Na3Cr3GeO8 [#10] was studied in PET-OMat-S (machine-learned potential) (remark: without LO-TO splitting), where its highest Γ-point phonon frequency equals 565 cm⁻¹. NaCl-type InTe was studied in DFT-PBEsol (remark: without LO-TO splitting), where its highest Γ-point phonon frequency equals 90 cm⁻¹. ordered CuBr0.5I0.5 [#26] was studied in DFT-PBE (remark: without LO-TO splitting), where its highest Γ-point phonon frequency equals 151 cm⁻¹. Within PET-OMat-S+D3(BJ) (machine-learned potential), AlB2P2Sb [P3m1] (at 10 GPa) (remark: without LO-TO splitting) is found to have a highest Γ-point phonon frequency of 802 cm⁻¹. Ti3Nb3Al2C4 [P3m1] was studied in SevenNet-l3i5 (machine-learned potential) (remark: without LO-TO splitting), where its highest Γ-point phonon frequency equals 655 cm⁻¹. ordered InAs0.5Sb0.5 [#156] was studied in DFT (LDA) (remark: without LO-TO splitting), where its highest Γ-point phonon frequency equals 211 cm⁻¹. RbLuSe2 [R-3m] (+4.5% shear strain between [11-20] and [1-100]) was studied in DFT-PBE (remark: without LO-TO splitting), where its highest Γ-point phonon frequency equals 169 cm⁻¹. CdSiCS [P3m1] (-0.5% uniaxial strain along [0001]) was studied in DFT-PBEsol (remark: without LO-TO splitting), where its highest Γ-point phonon frequency equals 647 cm⁻¹. ordered AlP0.5Sb0.5 [#160] (at 2 GPa) was studied in PBE+D3(BJ) (remark: without LO-TO splitting), where its highest Γ-point phonon frequency equals 434 cm⁻¹. Within PET-OMAD-S (machine-learned potential), CdHg5S3Te3 [P3m1] (remark: without LO-TO splitting) is found to have a highest Γ-point phonon frequency of 263 cm⁻¹. Within SevenNet-0 (machine-learned potential), Ag6BSi2 [#189] (remark: without LO-TO splitting) is found to have a highest Γ-point phonon frequency of 356 cm⁻¹. ZrNb3N4 [#166] was studied in PET-MAD-S 1.6 (machine-learned potential) (remark: without LO-TO splitting), where its highest Γ-point phonon frequency equals 498 cm⁻¹. Zn2SSe [R3m] was studied in DFT-PBEsol (remark: without LO-TO splitting), where its highest Γ-point phonon frequency equals 301 cm⁻¹. wurtzite BP [#186] (-1% biaxial strain in the (0001) plane) was studied in SCAN (remark: without LO-TO splitting), where its highest Γ-point phonon frequency equals 846 cm⁻¹. Experiment gives unstrained BP (zinc blende, F-43m) a highest zone-centre phonon of 794 cm⁻¹ (300 K, Raman scattering). Within DFT-PBEsol, rock-salt ScP [Fm-3m] (remark: without LO-TO splitting) is found to have a highest Γ-point phonon frequency of 323 cm⁻¹. Within SevenNet-0 (machine-learned potential), HfZrPt6B [#99] (remark: without LO-TO splitting) is found to have a highest Γ-point phonon frequency of 612 cm⁻¹.